DFT results

bcc K by MACE-MPA-0 (machine-learned potential) => mean atomic volume 74.8 Å³/atom; vs lab value: volume = 72.23 Å³/atom (78 K, diffraction)
α-BeSO$_{4}$, -1.2% equibiaxial strain in (001) by DFT (PBEsol) => single-crystal elastic constant C33 99.59 GPa, single-crystal elastic constant C44 36.17 GPa, strain energy per atom 0.712 meV atom⁻¹, ⟨σ$_{∥}$⟩ (tension positive) -0.558 GPa, ν (Hill average) 0.125, longitudinal wave velocity of the polycrystalline aggregate 5.637 km s⁻¹
B1 ZrC, +2.25% biaxial (001) strain at constant perpendicular cell length by r2SCAN meta-GGA => phonon-limited basal-plane resistivity at 300 K 23.66 μΩ·cm, phonon-induced electrical resistivity in the c direction at 300 K 21.70 μΩ·cm, electron-phonon coupling constant λ 0.234, electron mean free path λ (300 K) 16.46 nm; vs lab value: unstrained ZrC (Fm-3m): resistivity = 70 μΩ cm (298 K), resistivity = 43 μΩ cm (295 K, handbook value)
TiInN$_{2}$ (space group P4/nmm, tetragonal), periodic 2/2 multilayer by r2SCAN meta-GGA => density of electronic states g(E) within roughly 0.4 eV on either side of the Fermi level 0.261 states/eV per atom
WTa2Pt (space group P4/mmm) by DFT (PBE) => density of electronic states g(E) within roughly 0.2 eV on either side of the Fermi level 0.791 states/eV per atom, average v$_{F}$ 3.844 10⁵ m/s
wurtzite ZnTe (space group P63mc) by Stillinger-Weber (force field) => mean atomic volume 28.4 Å³/atom; vs lab value: volume = 27.59 Å³/atom (diffraction)
hcp La (space group P63/mmc) by r2SCAN meta-GGA => density of electronic states g(E) within roughly 0.2 eV on either side of the Fermi level 1.784 states/eV per atom, isotropically averaged Drude plasma energy 4.933 eV, unscreened plasma energy in the basal plane 4.633 eV, c-axis Drude plasma frequency 5.484 eV, ρ × λ (directional average) 9.327 10⁻¹⁶ Ω m², ρλ figure of merit for basal-plane transport 11.18 10⁻¹⁶ Ω m²
MoRhAl$_{2}$ (space group P4/mmm, tetragonal) by r2SCAN meta-GGA (remark: without LO-TO splitting) => highest optical phonon frequency at Γ 399 cm⁻¹